DFT results

Compound	Space group	System	Theory	Remark	Result	measured
dicopper tin trisulfide	P-3m1	using the Cd2SnS3 cell parameters	PET-MAD-S 1.6 (machine-learned potential)	-	bulk modulus 24 GPa	-
VPt4Se10	C2/m	-	rev-vdW-DF2	-	energy of formation -0.40 eV/atom	-
Sn8S4SeTe3	C2/m	-2% [001] uniaxial strain	DFT-r2SCAN	-	energy relative to the unstrained cell 1.795 meV/atom; uniaxial stress, positive in tension -1.002 GPa	-
Mg2MnPN4	Fmm2	-	HISS	-	calculated band gap 1.63 eV	-
Cd2PbSe2Te	P3m1	-	DFT (LDA)	-	energy of formation -0.34 eV/atom	-
GaAl3P3As	P3m1	-	PBEsol+D3(BJ)	-	bulk modulus 88 GPa	-
Hf3C2	P4/mbm	-	DFT (LDA)	doubtful: it includes the strain energy of another functional's geometry	energy of formation -0.39 eV/atom	-
Ca2MnO3	Immm	+1.2% [010] uniaxial strain	PET-OMat-S (machine-learned potential)	-	energy relative to the unstrained cell 0.879 meV/atom; uniaxial stress, positive in tension 1.792 GPa	-
Zr3SiP	Cmcm	-	DFT-PBEsol	-	energy of formation -1.02 eV/atom	-
neptunium monophosphide	Pm-3m	-	DFT-PBEsol	-	net moment 1.88 μB/atom	-
spinel CdCr2Se4	Fd-3m	-	MACE-MPA-0 (machine-learned potential)	-	volume 23.2 Å³/atom	volume 22.07 Å³/atom (diffraction)
C10H10Cl2HgN6O2	P-1	external pressure of 6 GPa	r2SCAN+rVV10	-	hole mass (harmonic mean over directions) 1.325 m_e	-
Ga4Al4Se7S	P3m1	-	HISS	-	calculated smallest direct gap 2.407 eV	-
Mg2CdZn2Se5	I-4m2	+3.6% strain along the [100] axis, no transverse cell relaxation	DFT-r2SCAN	-	calculated smallest direct gap 1.904 eV	-
Ti7Mo6	R-3m	-0.75% biaxial strain parallel to (0001)	DFT-r2SCAN	-	strain normal to the (0001) plane 0.758 %	-
Sr2TiRuO6	P4/mmm	ordered P4/mmm structure with 33% unlike-atom pairs	r2SCAN+D3(BJ)	-	density of states within about 0.4 eV of the Fermi level 0.336 states/eV per atom	-